Calculated properties

formula; symmetry; system; theory; calculated smallest direct gap [eV]; expt.
LiYSSe; R3m; -; GW (G0W0 from r2SCAN); 4.277; -
InB4P4Sb; I-4; on the lattice of GaB4P4Sb; r²SCAN; 1.746; -
Sc2AlN3; I4/mmm; at 1.5 GPa; r²SCAN; 0.782; -
Li₂PbO₃; C2/c; -; rev-vdW-DF2; 1.308; -
IrN₂; P2₁/c; under biaxial strain of -2.4% in the (010) plane; r2SCAN+D3(BJ)-ATM; 1.295; -
In3Al4P7; R3m; -; HSE; 2.558; -
anti-La2O3-type Mg₃N₂; -; -; r²SCAN; 2.368; Mg3N2 (Ia-3): band gap 2.8 eV
BaCN2; R-3m; +1% biaxial strain in the (0001) plane, other dimensions held; GW (G0W0 from r2SCAN); 5.706; -